SevenNet-0 (machine-learned potential) run on Cd₂Zn₃Se₄Te (R3m) (remark: without LO-TO splitting) finished: ω_max(Γ) = 206 1/cm
r2SCAN run on Heusler Fe₂GaV, (001) in-plane biaxial strain of -1.5% (remark: without LO-TO splitting) finished: ω_max(Γ) = 332 1/cm
PBEsol run on ordered Si₀.₅Ge₀.₅ (P6₃mc) (remark: without LO-TO splitting) finished: ω_max(Γ) = 407 1/cm [measured: Si0.5Ge0.5 (diamond-type random alloy, Fd-3m): highest zone-centre phonon 490 cm⁻¹ (film, 300 K, Raman scattering)]
LDA run on SiS (Cmc21) (remark: without LO-TO splitting) finished: ω_max(Γ) = 589 1/cm
PBEsol run on BaPd₂Si (R3̄m) (remark: without LO-TO splitting) finished: ω_max(Γ) = 297 1/cm
PBEsol run on zinc(II) sulfide (P3m1), (101̄0) in-plane biaxial strain of +2% (remark: without LO-TO splitting) finished: ω_max(Γ) = 328 1/cm [measured: unstrained ZnS (F-43m): highest zone-centre phonon 277 cm⁻¹ (Raman scattering at room temperature)]
PET-MAD-S 1.6 (machine-learned potential) run on Pt3Au2 (P-3m1) (remark: without LO-TO splitting) finished: ω_max(Γ) = 150 1/cm
PET-OMat-S+D3(BJ) (machine-learned potential) run on CdHg₃S₃Te (Pmn2₁) (remark: without LO-TO splitting) finished: ω_max(Γ) = 274 1/cm
LDA run on Mg₂ScIn (P4/mmm) (remark: without LO-TO splitting) finished: ω_max(Γ) = 278 1/cm
HSE06 run on Ni₂AuSn₂ (P3m1), at p = 12 GPa (remark: without LO-TO splitting) finished: ω_max(Γ) = 276 1/cm
PBEsol run on Ag₅In (R32) (remark: without LO-TO splitting) finished: ω_max(Γ) = 171 1/cm
GFN1-xTB (tight binding) run on ZrSi₄C₅ (I4̄), lattice fixed to that of TiSi₄C₅ (remark: without LO-TO splitting) finished: ω_max(Γ) = 809 1/cm
PET-OMat-S (machine-learned potential) run on InGa₅P₄As₂ (P3m1) (remark: without LO-TO splitting) finished: ω_max(Γ) = 358 1/cm
r2SCAN run on PbSiGe₂ (Pmm2) (remark: without LO-TO splitting) finished: ω_max(Γ) = 343 1/cm
SevenNet-0 (machine-learned potential) run on Co₂Fe (C2/c), +1.2% strain applied along the [010] axis (remark: without LO-TO splitting) finished: ω_max(Γ) = 243 1/cm
PET-OMat-S (machine-learned potential) run on Sr2AgAuO4 (C2/m), +1% biaxial strain in the (100) plane, other dimensions held (remark: without LO-TO splitting) finished: ω_max(Γ) = 530 1/cm
SevenNet-l3i5 (machine-learned potential) run on Pb4CdS4Se (R3m) (remark: without LO-TO splitting) finished: ω_max(Γ) = 236 1/cm
HSE06 run on AlB2-type vanadium diboride (P6/mmm), under +3% shear between [0001] and [11̄00] (remark: without LO-TO splitting) finished: ω_max(Γ) = 959 1/cm
r2SCAN run on ordered Ge₀.₂₅Si₀.₇₅ (P6̄m2) (remark: without LO-TO splitting) finished: ω_max(Γ) = 501 1/cm [measured: Ge0.25Si0.75 (diamond-type random alloy, Fd-3m): highest zone-centre phonon 502 cm⁻¹ (film, 300 K, Raman scattering)]
PBEsol run on ZrZnSn (P6₃/mmc) (remark: without LO-TO splitting) finished: ω_max(Γ) = 205 1/cm
PBEsol run on Y₂ZnGeO₆ (R3) (remark: without LO-TO splitting) finished: ω_max(Γ) = 660 1/cm
r2SCAN run on MoSi2-type Ti2Pd (I4/mmm) (remark: without LO-TO splitting) finished: ω_max(Γ) = 318 1/cm
PBEsol run on CuGePSe (R3m) (remark: without LO-TO splitting) finished: ω_max(Γ) = 376 1/cm
PBEsol run on Cu2ZnGeS3Te (Cm), +3% shear strain between [001] and [010] (remark: without LO-TO splitting) finished: ω_max(Γ) = 348 1/cm